Calculated properties

As₄P₃Br₃, free-standing 2D crystal, uniaxial Δa/a_0 = +1.2%, with a the shortest lattice vector by PET-OMat-S (machine-learned potential) => E(ε) − E(0) 0.858 meV atom⁻¹, uniaxial stress (tension positive) 0.489 N/m
PbV2O6 (space group Pnma) by PBEsol => theoretical band gap E_g 2.0 eV; vs observed: band gap 2.6 eV
KNbNCl (space group P-6m2) by PBE (remark: doubtful: the k-mesh, or the interpolation on it, may be too coarse) => electronic DOS in a window of about ±0.2 eV centered on the Fermi energy 0.540 states/eV per atom
rhombohedral Ge₂SnN₄ (space group R3m) by PET-OMat-S (machine-learned potential) => second-order elastic constant C44 110.9 GPa, VRH Poisson's ratio 0.230, Vickers hardness predicted by an empirical model 18.42 GPa, polycrystalline longitudinal elastic wave velocity v_l 7.233 km/s, transverse elastic wave velocity in the polycrystal 4.281 km/s, elastic-constant Debye temperature T_D 627.2 K
orthorhombic ZrGeO₄ (space group Cmmm) by MACE-MPA-0 (machine-learned potential) => polycrystalline shear modulus in the Voigt-Reuss-Hill approximation 96.35 GPa, E_Hill 248.4 GPa, VRH Poisson's ratio 0.289, polycrystalline longitudinal elastic wave velocity v_l 7.707 km/s, transverse elastic wave velocity in the polycrystal 4.198 km/s, elastic-constant Debye temperature T_D 617.0 K
Ga3PAsSb (space group Imm2) by PBE => lowest zone-center optical phonon frequency (negative if imaginary) 56.18 cm^-1
Sn3SiGe4 (space group P3m1) by PBE => unit-cell edge length a 4.260 Å, unit-cell parameter c 14.19 Å, density 5.025 g/cm^3, mean nearest-neighbour (NN) spacing 2.573 Å, shortest Ge nearest-neighbour distance 2.462 Å, maximum distance from Ge to its first-shell neighbors 2.676 Å
orthorhombic nickel zinc gallium antimonide (Ni₃Zn₃GaSb) (space group Amm2), +1.2% (001) biaxial strain by PBEsol => atomic volume 14 Å³ per atom
rock-salt BaTe (space group Fm-3m) by PBEsol => unit-cell edge length a 6.969 Å, density 5.200 g/cm^3, mean nearest-neighbour (NN) spacing 3.484 Å, shortest Te nearest-neighbour distance 3.484 Å, maximum distance from Te to its first-shell neighbors 3.484 Å; vs observed: a = 6.99 Å (powder, X-ray diffraction), density 5.13 g/cm³ (298 K)
WMoS2Se2 (space group P-6m2) by r²SCAN+D3(BJ)-ATM => m_e* 0.41 m_e
orthorhombic ordered GeZr₀.₅Ti₀.₅O₃ (space group Amm2) by MACE-MPA-0 (machine-learned potential) => atomic volume 14 Å³ per atom
T-phase AgNbO₃, -1% (001) biaxial strain by PBEsol => unit-cell edge length a 5.440 Å, unit-cell parameter c 3.968 Å, density 7.036 g/cm^3, mean nearest-neighbour (NN) spacing 2.077 Å, shortest O nearest-neighbour distance 1.979 Å, maximum distance from O to its first-shell neighbors 1.984 Å; vs observed: unstrained AgNbO3 (phase not stated): density 6.8 g/cm³ (theoretical (X-ray) density); unstrained AgNbO3 (tetragonal P4/mbm): a = 5.582, c = 3.959 Å (733 K)
Ni2GaAl (space group P4/mmm), -2% biaxial strain in the (110) plane by PBE => atomic volume 12 Å³ per atom
SnWO5 (space group Pmc21) by PBEsol => hole effective mass m_h* harmonically averaged over directions 4.464 m_e
hexagonal Hf-Ni-Cd compound HfNiCd (space group P6̄2m) by PBE => largest local spin magnetic moment μ_spin 0.000 μ_B
cubic copper zinc arsenide (CuZnAs) (space group F4̄3m), +1% (001) biaxial strain by PBE+D3(BJ) => electronic DOS in a window of about ±0.2 eV centered on the Fermi energy 0.112 states/eV per atom